## Fe₂P in P6̄2m, no. 189
PBE results
maximum local moment m_max: 2.18 Bohr magnetons
saturation magnetization: 1.03 T
unsigned degree of spin polarisation at EF: 67 %
energy gain of the FM state over the most stable alternative spin configuration: 13 meV per magnetic atom
lab value: ordered moment = 1.7 μB (single crystal, for Fe, 77 K, polarized neutron diffraction at liquid-nitrogen temperature), saturation moment per atom = 0.9567 μB (hexagonal Fe2P type, magnetisation)

## YNiTe₄ in P4/nmm, no. 129
r²SCAN+rVV10 results
magnetic moment: 0.0 μ_B/atom